When a (1 0 0) slab of BaCuSbF (space group P4/nmm, #129) (9.0 Å film) is calculated with r2SCAN, the computed band gap is 0.00 eV. We ran r2SCAN on rosiaite-type lead metaantimonate and found that its computed band gap is 2.46 eV. As measured, it has an optical gap of 3.54 eV (taking the edge as indirect, at an unstated temperature, by diffuse reflectance, on a powder). We ran PBE+D3(BJ) on triclinic AgInCl4 (space group No. 2) and found that its computed band gap is 1.79 eV. We ran PBEsol on a nanosheet of ZrSn<sub>2</sub>Se<sub>3</sub>S<sub>3</sub> and found that its computed band gap is 0.46 eV. When a (1 1 0) slab of zinc-blende gallium mononitride (8.0 Å film) is calculated with HSE06@PBE, the computed band gap is 2.55 eV. Measurements on bulk GaN (sphalerite, F-43m) find a band gap of 3.27 eV. When La<sub>2</sub>YAl<sub>3</sub>O<sub>9</sub> (space group P-3m1, #164) is calculated with AM05, the computed band gap is 3.14 eV. We ran HSE06@PBE on hafnium zirconate (space group P2<sub>1</sub>, #4) and found that its computed band gap is 5.64 eV. We ran HSE06+D3(BJ) on a nanosheet of tetradymite-type Sb<sub>2</sub>SeTe<sub>2</sub> (2 layers) and found that its computed band gap is 0.60 eV. In experiments on bulk Sb2SeTe2 (R-3m), the band gap is 0.34 eV (296 K, optical transmission). We ran optB86b-vdW on a (0001) slab of Mn<sub>3</sub>Sn (space group P6<sub>3</sub>/mmc, #194) (8.6 Å film) and found that its computed band gap is 0.00 eV. In experiments on bulk Mn3Sn (P63/mmc), the band gap is 0 eV (a metal, no gap). When In<sub>4</sub>AlGaAs<sub>6</sub> (space group C222, #21) is calculated with HSE06, the computed band gap is 0.58 eV. We ran PBE on a (1 1 0) slab of B2 RuTi (13.1 Å film) and found that its computed band gap is 0.00 eV. In the lab, bulk RuTi (B2, Pm-3m) shows a band gap of 0 eV (a metal, no gap). When a (0 1 0) slab of Cd<sub>2</sub>ZnSTe<sub>2</sub> (space group Cm, #8) (4.4 Å film) is calculated with GLLB-SC, the computed band gap is 3.65 eV.